DFT results

NiCO3 (R-3c), spins alternating (0001) planes | PBE | largest local spin magnetic moment μ<sub>spin</sub>: 1.583 μB | energy with respect to the ferromagnetically initialized state: -31.70 meV per Ni atom [observed: NiCO3 (R-3c): ordered moment = 1.9 μB (for Ni, at 4.5 K, by neutron diffraction, on a powder)]